GGA-PBEsol predicts that the (0 0 1) facet of trirutile magnesium tantalate (4.6 Å thick film) has a VBM depth below vacuum of 7.30 eV. GGA-PBE gives a neutral As vacancy (site 5 of 5) in In3Al3PAs5 (Pmm2) (24-atom cell) an average displacement of first-nearest-neighbor atoms away from the defect site of -0.117 angstrom and a maximum atomic displacement in the host lattice of 0.941 angstrom. GGA-PBE gives IrRuRh3NiAl6 (Fmmm) an average volume per atom of 13.3 Å³/atom. GGA-PBE predicts that chromium molybdenum nitride (CrMoN2) (P-3m1) (remark: doubtful) has an average volume per atom of 9.1 Å³/atom. GGA-PBEsol predicts that the (0 0 1) facet of ruthenium silicide (Ru2Si) (Pnma) (11.1 Å thick film) has a work function of 4.70 eV. GGA-PBEsol gives the (10-10) facet of wurtzite cadmium telluride (P63mc) (7.9 Å thick film) an avg. NN distance r_NN of 2.750 angstrom, a vertical distance between the film's topmost and bottommost nuclei of 5.888 angstrom and a separation of the closest pair of atoms of 2.708 angstrom. r²SCAN gives a two-dimensional crystal of MoSSe (biaxially strained in-plane by +1%) a theoretical largest energy gap near the Fermi level of 1.701 eV and a theoretical occupied-unoccupied gap of 1.701 eV. PBE+D3(BJ) gives SbOBr (P4/nmm) a theoretical largest energy gap near the Fermi level of 1.505 eV and a theoretical occupied-unoccupied gap of 1.505 eV. r²SCAN predicts that hafnium zirconium titanium oxide (Hf6ZrTiO16) (Amm2) (remark: doubtful) has a directional harmonic mean hole mass ⟨1/m_h*⟩⁻¹ of 1.668 m_0. optB88-vdW predicts that the (11-20) surface of PtSeTe (P3m1) (3.9 Å film) has a theoretical electronic band gap of 0.39 eV. r²SCAN predicts that a substitutional lutetium impurity at the lanthanum site (LuLa) in lanthanum bismuth oxide (La2BiO2) (I4/mmm) (with 25% lutetium) has a unit cell dimension a of 4.008 angstrom, a c lattice constant of 14.02 angstrom, a mean distance between the dopant and its 4 nearest neighbours of 2.199 angstrom and a ΔV_atom/V_atom of -4.612 %. GGA-PBE predicts that Li4I3Cl (Pm-3m) has a Hill shear modulus of 13.20 GPa, a polycrystalline Young's modulus (Hill) of 32.84 GPa, a highest Γ-point phonon frequency of the simulation cell of 198.3 cm-1, a ν_VRH of 0.244, a polycrystalline longitudinal elastic wave velocity v_l of 3.257 km s⁻¹ and a transverse elastic wave velocity in the polycrystal of 1.896 km s⁻¹. GGA-PBEsol gives the (1 1 0) facet of zinc-blende gallium(III) nitride (7.9 Å thick film) a VBM depth below vacuum of 5.79 eV. In experiments on GaN (P63mc), the ionisation energy is 7.5 eV (p-type; sum of electron affinity and band gap). r²SCAN gives a neutral O vacancy in IrO2 (P42/mnm) (24-atom cell) a near-Fermi-level density of states (DOS, window half-width ≈ 0.4 eV) of 0.465 states/eV per atom. revPBE predicts that a two-dimensional crystal of 3R-tantalum(IV) sulfide (R3m) (4-layer-thick film) has a work function of 5.89 eV. In experiments on TaS2 (P63/mmc), the work function is 5.6 eV. DFT-LDA gives Hg substituting for Al (next to 1 Al and 3 S) in Al2SeS (P-6m2) (1 in 16) (remark: doubtful: it includes the strain energy of another functional's geometry) a substitution energy of 1.67 eV. GGA-PBE predicts that the (1 1 0) facet of B2 PdCu (18.8 Å thick film) has a work function of 5.04 eV. GGA-PBE predicts that zinc-blende ZnO has a polycrystalline longitudinal elastic wave velocity v_l of 5.809 km s⁻¹, a transverse elastic wave velocity in the polycrystal of 2.733 km s⁻¹ and a Θ_D (elastic) of 395.7 K. Measurements on ZnO (P63mc) find a longitudinal speed of sound of 6350 m/s, or 6.35 km/s and a transverse speed of sound of 2.72 km/s. Measurements on ZnO (wurtzite, P63mc) find a Debye temperature of 416 K (calorimetric, low-temperature limit). GGA-PBE predicts that HfZr (R-3m) has a bulk elastic modulus of 103 GPa. MACE-MPA-0 (machine-learned potential) predicts that Rb2BiAsO6 (Fm-3m) has an average volume per atom of 15.3 Å³/atom. RPBE gives SrMgHfTiO6 (Pmmm) (remark: doubtful) a directional harmonic mean hole mass ⟨1/m_h*⟩⁻¹ of 1.508 m_0. PBE+D3(BJ) predicts that the (1 1 0) facet of sphalerite-type cadmium selenide (10.8 Å thick film) has a VBM depth below vacuum of 5.63 eV. In the lab, CdSe (phase not stated) shows an ionisation energy of 6.62 eV (single crystal, (110) face, 1x1 surface). GGA-PBE predicts that the (100) surface of PtPdGeSi (Pmn21) (5.4 Å film) has a near-Fermi-level density of states (DOS, window half-width ≈ 0.2 eV) of 0.451 states/eV per atom. PBE+D3(BJ) gives Hf2Sn2S3Te5 (Pm) an average volume per atom of 28.3 Å³/atom.